Calculated properties

With HSE06@PBE, we obtain for a nanosheet of InGaSe₂ (indium gallium selenide) (space group C2/m) (number of layers: 2) a computed E_g (direct) of 1.720 eV.
As measured, CdF2 (Fm-3m) has a smallest direct gap of 8.4 eV. Calculations on fluorite CdF2 (space group Fm-3m) with HSE06@PBE yield a computed E_g (direct) of 5.490 eV.
As measured, bulk RbBr (Fm-3m) has an optical gap of 6.6 eV (lowest absorption peak). With HSE06@PBE, we obtain for the (110) surface plane of RbBr (rubidium bromide) (space group Pm-3m) (16.8 Å thick layer) a computed E_g (direct) of 4.976 eV.
Measurements on bulk ZnS (2H, P63mc) find a band gap of 3.91 eV (2 K, gap at Gamma). Calculations on a 2H-ZnS(10-10) slab (13.1 Å thick layer) with DFT-r2SCAN yield a computed E_g (direct) of 2.797 eV.
Calculations on a (11-20) thin film of In₂SbBi (≈7-Å-thick layer, film plane {110} in the underlying cubic frame, outermost Bi exchanged for P) with DFT-PBE yield a computed E_g (direct) of 0.479 eV.
As measured, bulk Sn3SSe5 (alloy, P-3m1) has an optical gap of 1.41 eV (300 K, piezoreflectance). With RPBE+D3, we obtain for a nanosheet of Sn₃SSe₅ (space group R3) (1L nanosheet) a computed E_g (direct) of 1.277 eV.
Measurements on bulk InSe (rhombohedral, R3m) find a smallest direct gap of 1.35 eV. With HSE06@PBE, we obtain for the (001) surface plane of InSe (indium selenide) (space group Pnnm) (8.3 Å thick layer) a computed E_g (direct) of 1.905 eV.
Calculations on Ag3In2BiO6 (space group C2/m) with HSEsol yield a computed E_g (direct) of 3.171 eV.
Calculations on SnGeSb4Se8 (space group C2/m) with r2SCAN+rVV10 (remark: doubtful: the gap is so narrow that the bands may be crossed or inverted) yield a computed E_g (direct) of 0.140 eV.
Experimentally, bulk GaS (P63/mmc) has a smallest direct gap of 2.92 eV (modulated reflectance at room temperature). Calculations on a nanosheet of 2H-GaS (number of layers: 2) with LDA (VWN) yield a computed E_g (direct) of 1.957 eV.
Measurements on BN (hexagonal (layered), P63/mmc) find a smallest direct gap of 6.42 eV (film, 300 K, photocurrent excitation spectroscopy). With MS2, we obtain for wurtzite BN a computed E_g (direct) of 9.021 eV.
Calculations on the (100) surface plane of Sr₂TiSnO₆ (strontium titanium tin oxide) (space group I4/m) (5.6 Å thick layer) with DFT-r2SCAN yield a computed E_g (direct) of 3.719 eV.